DFT results

Q: What does DFT-LDA give for SbSO (I4/mmm)?
A: The D(E) averaged from about 0.2 eV below to about 0.2 eV above E<sub>F</sub> is 0.110 states/eV per atom.

Task: estimate the r2SCAN meta-GGA result for Tl<sub>7</sub>InS<sub>4</sub> (P3m1, no. 156).
Answer: cell volume per atom 30.8 Å³ per atom

Q: What does DFT (PBEsol) give for MgCd<sub>2</sub>Se<sub>2</sub>Te (Cm, no. 8)?
A: The cell volume per atom is 29.4 Å³ per atom.

Task: estimate the DFT (PBEsol) result for hexagonal Li<sub>3</sub>P (P6<sub>3</sub>/mmc, no. 194) (at 3 gigapascals).
Answer: theoretical min. direct gap 2.000 eV

Q: What does GW (G0W0 from r2SCAN) give for YScAl2N4 (P2/m) (+2.4% biaxial strain in the (001) plane)?
A: The theoretical min. direct gap is 1.772 eV.

Task: estimate the SevenNet-0 (machine-learned potential) result for Y<sub>2</sub>Fe<sub>2</sub>Ga (Immm, no. 71) (in the Y<sub>2</sub>Ru<sub>2</sub>Ga lattice) (remark: without LO-TO splitting).
Answer: highest Γ-point phonon frequency 212 cm⁻¹

Q: What does RPA@r2SCAN give for Al<sub>3</sub>GaN<sub>4</sub> (Amm2, no. 38)?
A: The alloy formation enthalpy from the P42/mnm parent compounds GaN and AlN is 4.495 meV/atom.

Task: estimate the GW (G0W0 from r2SCAN) result for Cu<sub>3</sub>NbS<sub>3</sub>Se (R3m, no. 160).
Answer: theoretical VBM–CBM gap 2.47 eV

Task: estimate the HSE06 hybrid DFT result for β-Sn (I4<sub>1</sub>/amd, no. 141) ((100) biaxial strain, ε<sub>∥</sub> = +1.6%, ε<sub>⊥</sub> = 0) (remark: without LO-TO splitting).
Answer: highest Γ-point phonon frequency 120 cm⁻¹
Experimentally, unstrained Sn (beta-Sn, body-centred tetragonal, I41/amd) has a highest zone-centre phonon of 125.1 cm⁻¹ (300 K, Raman scattering).

Q: What does DFT (PBEsol) give for BaO (P4<sub>2</sub>/mnm, no. 136)?
A: The theoretical VBM–CBM gap is 1.54 eV.
When BaO (Fm-3m) is measured, the band gap is 3.95 eV.

Task: estimate the DFT-LDA result for Ir<sub>2</sub>CoAl<sub>3</sub> (P-3m1, no. 164).
Answer: D(E) averaged from about 0.2 eV below to about 0.2 eV above E<sub>F</sub> 0.461 states/eV per atom

Task: estimate the TM result for Cu<sub>3</sub>In (I4/mmm, no. 139).
Answer: formation energy per atom -0.01 eV atom⁻¹